Simulation summary

| Crystal | Symmetry | Theory | Remark | Calculated E<sub>gap</sub> [eV] | experimental value |
|---|---|---|---|---|---|
| ordered MgSe<sub>0.5</sub>S<sub>0.5</sub> | #115 | DD-r2SCANH with spin-orbit coupling | - | 4.74 | - |
| KLuO<sub>2</sub> | #166 | DFT-HSE06 | - | 5.38 | - |
| Ge<sub>4</sub>MoO<sub>11</sub> | #2 | DFT-r2SCAN | - | 2.12 | - |
| Ba3SnO | Imma | DFT-HSE06 | - | 0.00 | - |
| Bi<sub>4</sub>SiTe<sub>7</sub> | #164 | DFT-HSE06 | without spin-orbit coupling | 0.92 | - |
| Sc<sub>5</sub>Zr<sub>2</sub>N<sub>8</sub> | #71 | DFT-r2SCAN | - | 0.00 | - |
| ZnPd<sub>3</sub>O<sub>7</sub> | #2 | DFT-r2SCAN | - | 1.05 | - |
| AuIrS<sub>2</sub> | #166 | DFT-HSE06 | - | 2.10 | - |
| Ge<sub>3</sub>As<sub>2</sub>Te<sub>6</sub> | #8 | DFT-HSE06 | - | 0.57 | - |
| Lu<sub>4</sub>C<sub>3</sub> | #220 | DFT-HSE06 | - | 1.26 | - |
| normal spinel MgAl<sub>2</sub>O<sub>4</sub> | - | DFT-HSE06 | - | 7.18 | - |
| NaAgIn<sub>2</sub>S<sub>4</sub> | #74 | DFT-r2SCAN | - | 0.38 | - |
| Be2Ge5N8 | P21/m | DFT-HSE06 | - | 3.91 | - |
| Mn<sub>3</sub>Pt | #194 | DFT-r2SCAN | - | 0.00 | Mn3Pt (cubic L1_2, Pm-3m): band gap = 0 eV (metallic, no gap) |
| YOF | #85 | DFT-r2SCAN | - | 5.61 | YOF (R-3m): band gap = 7.2 eV (powder) |
| Ba<sub>6</sub>Hf<sub>5</sub>TaO<sub>17</sub>N | #47 | DFT-r2SCAN | - | 1.95 | - |